formula, symmetry, system, expt., method, remark, result
ordered TaW₀.₅Mo₀.₅P₂, "Pmm2, No. 25", -, -, WC, -, density of states N(E) averaged over approximately E_F ± 0.2 eV 0.389 states/eV per atom
Ra₂ZnWO₆, "Fm3̄m, No. 225", -, -, DFT-r2SCAN, -, direction-averaged hole mass m_h (harmonic mean) 1.020 m0
MgZnHfO₄, "Imma, No. 74", -, -, DFT-r2SCAN, doubtful: two programs disagree under PBEsol, direction-averaged hole mass m_h (harmonic mean) 1.358 m0
YScInN₃, "Imm2, No. 44", -1% biaxial strain in the (001) plane, -, DFT-HSE06, -, calculated bandgap 2.23 eV
Ti₂W₂CN, "Imm2, No. 44", -, -, SG4, -, ΔH_f -0.60 eV atom⁻¹
LaZrPO₆, "P312, No. 149", -, -, DFT (LDA), -, calculated direct band gap 2.937 eV
Ti₅Ir, "Cmmm, No. 65", -, -, WC, -, density of states N(E) averaged over approximately E_F ± 0.2 eV 1.689 states/eV per atom
Ta₂NbMn₃Co₃Ga₃, "Imm2, No. 44", -, -, DFT-PBEsol, -, atomic volume 12.7 Å³/atom
HfSeH2, R3m, -, -, PET-OMAD-S (machine-learned potential), -, shear modulus (VRH average) 95.17 GPa; modulus of elasticity (Hill average) 227.5 GPa; elastic constant C11 269.8 GPa; elastic constant C12 59.72 GPa; elastic constant C13 45.70 GPa; elastic constant C33 277.7 GPa
CdCN2, I-42d, -1.5% biaxial strain in the (100) plane, unstrained CdCN2 (R-3m): volume = 13.10 Å³/atom (diffraction), HISS, -, atomic volume 16.7 Å³/atom
ZnGa₂SeSTe₂, "P1, No. 1", -2% biaxial strain in the (100) plane, -, DFT-HSE06, -, calculated bandgap 2.19 eV
BaMgIn2Ge, Imm2, -, -, DFT-r2SCAN, -, ΔH_f -0.47 eV atom⁻¹